Simulation summary

According to DFT (PBEsol), Cu<sub>2</sub>HgSiSeTe<sub>3</sub> (Cm) (uniaxial [100] strain of -1.2%) (remark: without LO-TO splitting) has a top zone-centre optical mode of 367 cm-1. According to r2SCAN meta-GGA, WMo<sub>2</sub> (Fd-3m) (remark: without LO-TO splitting) has a top zone-centre optical mode of 389 cm-1. According to MACE-MPA-0 (machine-learned potential), Mg<sub>2</sub>HgZn<sub>3</sub>O<sub>6</sub> (P3m1) (remark: without LO-TO splitting) has a top zone-centre optical mode of 552 cm-1. According to DFT (PBEsol), Pb5CdS6 (P-3m1) (remark: without LO-TO splitting) has a top zone-centre optical mode of 239 cm-1. According to DFT (PBEsol), rock-salt cadmium selenide (under biaxial strain of -2.4% in the (110) plane) (remark: without LO-TO splitting) has a top zone-centre optical mode of 136 cm-1. Experiment gives unstrained CdSe (wurtzite, P63mc) a zone-centre TO phonon of 170 cm⁻¹ (E1). At the DFT-LDA level, CaSiF6 (Fm-3m) (remark: without LO-TO splitting) shows a top zone-centre optical mode of 727 cm-1. According to r2SCAN meta-GGA, scheelite-type YVO4 (I41/a) (-1% biaxial strain in the (100) plane) (remark: without LO-TO splitting) has a top zone-centre optical mode of 854 cm-1. Measurements on unstrained YVO4 (I41/a) find a highest zone-centre phonon of 829.4 cm⁻¹ (Raman scattering). At the PET-MAD-S 1.6 (machine-learned potential) level, Cd<sub>7</sub>HgTe<sub>8</sub> (P3m1) (remark: without LO-TO splitting) shows a top zone-centre optical mode of 158 cm-1. At the GFN1-xTB (tight binding) level, SnTi3S8 (C2/m) (remark: doubtful: it relaxed to a cell whose proportions differ from the given one's by over 8%; without LO-TO splitting) shows a top zone-centre optical mode of 368 cm-1. According to r2SCAN meta-GGA, SiSn (Cm) (under 6 GPa pressure) (remark: without LO-TO splitting) has a top zone-centre optical mode of 503 cm-1. At the DFT (PBEsol) level, HgZnS<sub>2</sub> (Pna2<sub>1</sub>) (ε<sub>biax</sub> = +2% in the (001) plane, all other strains zero) (remark: without LO-TO splitting) shows a top zone-centre optical mode of 306 cm-1. At the vdW-DF2 level, VPt (P4/mmm) (ε<sub>biax</sub> = +4.5% in the (100) plane, all other strains zero) (remark: without LO-TO splitting) shows a top zone-centre optical mode of 127 cm-1. According to r2SCAN meta-GGA, Al<sub>5</sub>As<sub>2</sub>Sb<sub>3</sub> (I-4m2) (under biaxial strain of -1% in the (001) plane) (remark: without LO-TO splitting) has a top zone-centre optical mode of 367 cm-1. At the SOGGA level, BeO (beryllium oxide) (P4<sub>2</sub>/mnm) (remark: without LO-TO splitting) shows a top zone-centre optical mode of 965 cm-1. Experiment gives BeO (bromellite, P63mc) a highest zone-centre phonon of 1097 cm⁻¹ (Raman). At the rVV10 level, TlCdFBr<sub>2</sub> (P2<sub>1</sub>/m) (under biaxial strain of -0.5% in the (001) plane) (remark: without LO-TO splitting) shows a top zone-centre optical mode of 318 cm-1. According to PET-OMat-S (machine-learned potential), Pd2Ag2Al (I4/mmm) (+4.5% shear strain between [100] and [001]) (remark: without LO-TO splitting) has a top zone-centre optical mode of 313 cm-1. At the SevenNet-l3i5 (machine-learned potential) level, Cs<sub>2</sub>K<sub>2</sub>OCl<sub>2</sub> (I4/mmm) (remark: without LO-TO splitting) shows a top zone-centre optical mode of 263 cm-1. At the HSE06 hybrid DFT level, Ni<sub>3</sub>Sn (P6<sub>3</sub>/mmc) ([1-100] axis strained by +2.4%, remaining dimensions unchanged) (remark: without LO-TO splitting) shows a top zone-centre optical mode of 255 cm-1. At the MACE-MPA-0 (machine-learned potential) level, Si<sub>5</sub>C (P3m1) (remark: without LO-TO splitting) shows a top zone-centre optical mode of 638 cm-1. According to r2SCAN meta-GGA, Au<sub>2</sub>Se (P-3m1) (remark: without LO-TO splitting) has a top zone-centre optical mode of 140 cm-1. According to r2SCAN meta-GGA, CdZn<sub>7</sub>Se<sub>2</sub>Te<sub>6</sub> (Pmm2) (ε<sub>biax</sub> = +1.6% in the (010) plane, all other strains zero) (remark: without LO-TO splitting) has a top zone-centre optical mode of 199 cm-1. According to DFT (PBEsol), ScGa<sub>2</sub>Al<sub>2</sub>N<sub>5</sub> (R3m) (ε<sub>biax</sub> = +1% in the (0001) plane, all other strains zero) (remark: without LO-TO splitting) has a top zone-centre optical mode of 768 cm-1. According to r2SCAN meta-GGA, CaScLi<sub>2</sub>Ga<sub>2</sub> (P-3m1) (under biaxial strain of +3% in the (0001) plane) (remark: without LO-TO splitting) has a top zone-centre optical mode of 369 cm-1. According to optB88-vdW, WAl2 (Cmcm) (remark: without LO-TO splitting) has a top zone-centre optical mode of 403 cm-1. According to PET-OMAD-S (machine-learned potential), TaNb<sub>3</sub>CN (Imm2) (remark: without LO-TO splitting) has a top zone-centre optical mode of 674 cm-1. At the DFT (PBEsol) level, CuHg<sub>2</sub>TlTe<sub>4</sub> (Cm) (remark: without LO-TO splitting) shows a top zone-centre optical mode of 171 cm-1. According to DFT-LDA, Cu3Au-type HfIr<sub>3</sub> (remark: without LO-TO splitting) has a top zone-centre optical mode of 181 cm-1. According to r2SCAN meta-GGA, NaAlPH (P6<sub>3</sub>mc) (remark: without LO-TO splitting) has a top zone-centre optical mode of 1671 cm-1. According to DFT (PBEsol), rhombohedral double perovskite Ba<sub>2</sub>BiTaO<sub>6</sub> (under biaxial strain of +1% in the (10-10) plane) (remark: without LO-TO splitting) has a top zone-centre optical mode of 755 cm-1. At the DFT (PBEsol) level, HgZn7S6Se2 (P3m1) (remark: without LO-TO splitting) shows a top zone-centre optical mode of 335 cm-1. At the HSE06+D3 level, CaMn2O8 (P-3m1) (remark: doubtful: it relaxed to a cell whose proportions differ from the given one's by over 8%; without LO-TO splitting) shows a top zone-centre optical mode of 1094 cm-1. At the EAM (force field) level, TiAuAl (Immm) (remark: without LO-TO splitting) shows a top zone-centre optical mode of 283 cm-1.